Computed values

| crystal | space group | system | method | remark | result | expt. |
|---|---|---|---|---|---|---|
| tetragonal GaScAl$_2$N$_4$ | I$\bar{4}$m2, tetragonal | - | MACE-MPA-0 (machine-learned potential) | - | isotropic shear modulus μ (Hill approximation) 127.4 GPa; VRH-averaged elastic modulus E 318.8 GPa; C11 309.3 GPa; C12 155.2 GPa; C13 167.3 GPa; C33 324.5 GPa | - |
| triclinic In$_4$Hf$_2$PbO$_{12}$ | P1, triclinic | - | PET-MAD-S 1.6 (machine-learned potential) | - | isotropic shear modulus μ (Hill approximation) 67.36 GPa; VRH-averaged elastic modulus E 179.6 GPa; ν (Hill average) 0.333; longitudinal acoustic velocity (polycrystalline average) 5.625 km/s; shear sound speed (polycrystalline) 2.815 km/s; θ$_D$ from elastic constants 405.1 K | - |
| tetragonal SrC$_4$O$_4$ | I4$_1$/amd, tetragonal | - | MACE-MPA-0 (machine-learned potential) | - | isotropic shear modulus μ (Hill approximation) 15.09 GPa; VRH-averaged elastic modulus E 40.97 GPa; C11 73.34 GPa; C12 15.38 GPa; C13 30.43 GPa; C33 177.8 GPa | - |
| NbPt | Pnma | on the lattice of NbCo | PET-OMat-S (machine-learned potential) | - | isotropic shear modulus μ (Hill approximation) 122.8 GPa; VRH-averaged elastic modulus E 338.6 GPa; ν (Hill average) 0.378; longitudinal acoustic velocity (polycrystalline average) 6.121 km/s; shear sound speed (polycrystalline) 2.709 km/s; θ$_D$ from elastic constants 375.2 K | - |
| orthorhombic SrCaTiO$_4$ | Cmcm, orthorhombic | on the lattice of SrCaGeO4 | MACE-MPA-0 (machine-learned potential) | - | isotropic shear modulus μ (Hill approximation) 75.26 GPa; VRH-averaged elastic modulus E 195.9 GPa; ν (Hill average) 0.302; longitudinal acoustic velocity (polycrystalline average) 7.727 km/s; shear sound speed (polycrystalline) 4.117 km/s; θ$_D$ from elastic constants 585.5 K | - |
| rhombohedral VRuNiSi$_3$ | R3m, rhombohedral | - | PET-OMat-S (machine-learned potential) | - | isotropic shear modulus μ (Hill approximation) 47.66 GPa; VRH-averaged elastic modulus E 130.8 GPa; C11 212.6 GPa; C12 141.3 GPa; C13 142.6 GPa; C33 271.7 GPa | - |
| monoclinic Fe$_2$CoMn$_3$ | P2/m, monoclinic | - | PET-OMat-S (machine-learned potential) | not the ground state | isotropic shear modulus μ (Hill approximation) 99.07 GPa; VRH-averaged elastic modulus E 231.4 GPa; ν (Hill average) 0.168; longitudinal acoustic velocity (polycrystalline average) 5.401 km/s; shear sound speed (polycrystalline) 3.412 km/s; θ$_D$ from elastic constants 504.0 K | - |
| CdGeZn2O4 | P2/m | - | MACE-MPA-0 (machine-learned potential) | - | isotropic shear modulus μ (Hill approximation) 42.33 GPa; VRH-averaged elastic modulus E 115.5 GPa; ν (Hill average) 0.364; longitudinal acoustic velocity (polycrystalline average) 5.452 km/s; shear sound speed (polycrystalline) 2.523 km/s; θ$_D$ from elastic constants 371.1 K | - |
| rhombohedral Cd$_7$Se$_3$Te$_4$ | R3m, rhombohedral | - | Stillinger-Weber (force field) | - | isotropic shear modulus μ (Hill approximation) 23.58 GPa; VRH-averaged elastic modulus E 60.58 GPa; C11 80.33 GPa; C12 31.34 GPa; C13 28.49 GPa; C33 84.16 GPa | - |
| tetragonal YPdSn$_2$ | P4/nmm, tetragonal | - | PET-OMat-S (machine-learned potential) | - | isotropic shear modulus μ (Hill approximation) 31.51 GPa; VRH-averaged elastic modulus E 80.78 GPa; C11 101.3 GPa; C12 44.50 GPa; C13 37.68 GPa; C33 112.9 GPa | - |
| TiMo5 | Cmmm | - | EAM (force field) | - | isotropic shear modulus μ (Hill approximation) 108.7 GPa; VRH-averaged elastic modulus E 281.3 GPa; ν (Hill average) 0.294; longitudinal acoustic velocity (polycrystalline average) 6.365 km/s; shear sound speed (polycrystalline) 3.438 km/s; θ$_D$ from elastic constants 454.5 K | - |
| Zr3TaAl2C2 | P-3m1 | - | SevenNet-l3i5 (machine-learned potential) | - | isotropic shear modulus μ (Hill approximation) 63.02 GPa; VRH-averaged elastic modulus E 163.2 GPa; C11 213.5 GPa; C12 96.55 GPa; C13 92.24 GPa; C33 206.1 GPa | - |
| trigonal Ca$_2$TeCl$_2$ | P$\bar{3}$m1, trigonal | - | r2SCAN+D3(BJ) | - | isotropic shear modulus μ (Hill approximation) 18.50 GPa; VRH-averaged elastic modulus E 48.33 GPa; C11 65.64 GPa; C12 30.33 GPa; C13 36.03 GPa | - |
| TiNiSi3 | Cmmm | - | PET-OMat-S (machine-learned potential) | - | isotropic shear modulus μ (Hill approximation) 72.72 GPa; VRH-averaged elastic modulus E 186.8 GPa; ν (Hill average) 0.284; longitudinal acoustic velocity (polycrystalline average) 7.383 km/s; shear sound speed (polycrystalline) 4.054 km/s; θ$_D$ from elastic constants 554.0 K | - |
| monoclinic RuPd$_5$ | C2/m, monoclinic | - | MACE-MPA-0 (machine-learned potential) | - | isotropic shear modulus μ (Hill approximation) 64.85 GPa; VRH-averaged elastic modulus E 171.9 GPa; ν (Hill average) 0.325; longitudinal acoustic velocity (polycrystalline average) 4.641 km/s; shear sound speed (polycrystalline) 2.361 km/s; θ$_D$ from elastic constants 319.0 K | - |
| triclinic MnGeF$_6$ | P$\bar{1}$, triclinic | - | PBEsol | - | isotropic shear modulus μ (Hill approximation) 23.33 GPa; VRH-averaged elastic modulus E 49.52 GPa; Γ-point frequency of the computational cell's topmost phonon branch 588.7 1/cm; maximum local spin moment 4.344 μB; ν (Hill average) 0.061; longitudinal acoustic velocity (polycrystalline average) 3.635 km/s | - |
| orthorhombic Y$_3$Pd$_3$CdPb$_2$ | Amm2, orthorhombic | - | PET-OMat-S (machine-learned potential) | - | isotropic shear modulus μ (Hill approximation) 31.33 GPa; VRH-averaged elastic modulus E 82.53 GPa; ν (Hill average) 0.317; longitudinal acoustic velocity (polycrystalline average) 3.596 km/s; shear sound speed (polycrystalline) 1.861 km/s; θ$_D$ from elastic constants 219.1 K | - |
| trigonal Nb$_4$Mo$_3$Ni$_2$ | P$\bar{3}$m1, trigonal | - | PET-OMat-S (machine-learned potential) | - | isotropic shear modulus μ (Hill approximation) 49.66 GPa; VRH-averaged elastic modulus E 137.1 GPa; C11 269.0 GPa; C12 157.3 GPa; C13 147.8 GPa; C33 267.4 GPa | - |
| tetragonal Y$_2$Ni$_3$AlGe$_4$ | P$\bar{4}$m2, tetragonal | - | MACE-MPA-0 (machine-learned potential) | - | isotropic shear modulus μ (Hill approximation) 34.09 GPa; VRH-averaged elastic modulus E 92.68 GPa; C11 164.0 GPa; C12 64.95 GPa; C13 89.62 GPa; C33 179.1 GPa | - |
| orthorhombic HfTi$_2$Pt$_4$Sb$_4$ | Ama2, orthorhombic | - | PET-OMat-S (machine-learned potential) | - | isotropic shear modulus μ (Hill approximation) 48.44 GPa; VRH-averaged elastic modulus E 127.2 GPa; Γ-point frequency of the computational cell's topmost phonon branch 254.0 1/cm; configurational energy (I$\bar{4}$2m ordering taken as zero) -2.726 meV/atom; ν (Hill average) 0.314; longitudinal acoustic velocity (polycrystalline average) 4.130 km/s | - |
| rhombohedral NaCdI$_3$ | R$\bar{3}$, rhombohedral | - | MACE-MPA-0 (machine-learned potential) | - | isotropic shear modulus μ (Hill approximation) 4.72 GPa; VRH-averaged elastic modulus E 12.94 GPa; C11 25.38 GPa; C12 14.75 GPa; C13 12.03 GPa; C33 22.23 GPa | - |
| Zr6CSn | R-3 | - | SevenNet-0 (machine-learned potential) | - | isotropic shear modulus μ (Hill approximation) 16.25 GPa; VRH-averaged elastic modulus E 45.93 GPa; C11 115.5 GPa; C12 78.65 GPa; C13 73.04 GPa; C33 114.4 GPa | - |
| rhombohedral Ga$_4$C$_3$ | R$\bar{3}$m, rhombohedral | - | r²SCAN | - | isotropic shear modulus μ (Hill approximation) 105.8 GPa; VRH-averaged elastic modulus E 256.1 GPa; C11 331.2 GPa; C12 107.2 GPa; C13 56.09 GPa | - |
| hexagonal KHF$_2$ | P6$_3$/mmc, hexagonal | - | Hartree-Fock | - | isotropic shear modulus μ (Hill approximation) 5.77 GPa; VRH-averaged elastic modulus E 15.87 GPa; C11 28.44 GPa; C12 13.78 GPa; C13 16.34 GPa | - |
| tetragonal CSe$_2$ | P4$_2$/mnm, tetragonal | - | optB86b-vdW | - | isotropic shear modulus μ (Hill approximation) 2.04 GPa; VRH-averaged elastic modulus E 5.51 GPa; C11 6.72 GPa; C12 5.57 GPa; C13 5.66 GPa | - |
| orthorhombic HgZn$_4$S$_3$Se$_2$ | Imm2, orthorhombic | - | PET-OMat-S (machine-learned potential) | - | isotropic shear modulus μ (Hill approximation) 27.27 GPa; VRH-averaged elastic modulus E 70.90 GPa; ν (Hill average) 0.300; longitudinal acoustic velocity (polycrystalline average) 4.277 km/s; shear sound speed (polycrystalline) 2.287 km/s; θ$_D$ from elastic constants 268.1 K | - |
| orthorhombic PbCu$_3$Te$_2$Se$_2$ | Fmm2, orthorhombic | - | SevenNet-l3i5 (machine-learned potential) | - | isotropic shear modulus μ (Hill approximation) 5.18 GPa; VRH-averaged elastic modulus E 14.99 GPa; ν (Hill average) 0.446; longitudinal acoustic velocity (polycrystalline average) 2.879 km/s; shear sound speed (polycrystalline) 0.899 km/s; θ$_D$ from elastic constants 102.6 K | - |
| TiO2 | Fd-3m | - | PBEsol | - | isotropic shear modulus μ (Hill approximation) 17.12 GPa; VRH-averaged elastic modulus E 48.47 GPa; ν (Hill average) 0.415; longitudinal acoustic velocity (polycrystalline average) 8.049 km/s; shear sound speed (polycrystalline) 3.062 km/s | TiO2 (P42/mnm): Young's modulus = 285.1 GPa (Hill average of measured elastic constants); TiO2 (rutile, P42/mnm): shear modulus = 115 GPa, Poisson's ratio = 0.278 (single crystal, 298 K, Hill average from single-crystal constants, ultrasonic pulse), longitudinal speed of sound = 9.26 km/s (polycrystal, Hill average from single-crystal data), transverse speed of sound = 5.14 km/s (polycrystal) |
| trigonal Li$_7$Au$_2$ | P$\bar{3}$1m, trigonal | - | MACE-MPA-0 (machine-learned potential) | - | isotropic shear modulus μ (Hill approximation) 6.40 GPa; VRH-averaged elastic modulus E 17.85 GPa; C11 43.45 GPa; C12 22.76 GPa; C13 14.74 GPa; C33 61.67 GPa | - |
| Y2Zn2Cd | P4/mbm | on the lattice of Y2Zn2In | PET-OMAD-S (machine-learned potential) | - | isotropic shear modulus μ (Hill approximation) 29.83 GPa; VRH-averaged elastic modulus E 77.27 GPa; C11 100.9 GPa; C12 33.47 GPa; C13 54.08 GPa; C33 81.61 GPa | - |
| tetragonal MnFe$_4$Pd$_2$Ni | P4/mmm, tetragonal | - | PET-OMat-S (machine-learned potential) | - | isotropic shear modulus μ (Hill approximation) 89.66 GPa; VRH-averaged elastic modulus E 231.0 GPa; C11 350.0 GPa; C12 70.21 GPa; C13 127.0 GPa; C33 285.3 GPa | - |
| cubic VPt$_3$ | Pm$\bar{3}$m, cubic | - | MACE-MPA-0 (machine-learned potential) | - | isotropic shear modulus μ (Hill approximation) 116.2 GPa; VRH-averaged elastic modulus E 302.9 GPa; C11 374.3 GPa; C12 197.2 GPa; C44 139.4 GPa; ν (Hill average) 0.303 | - |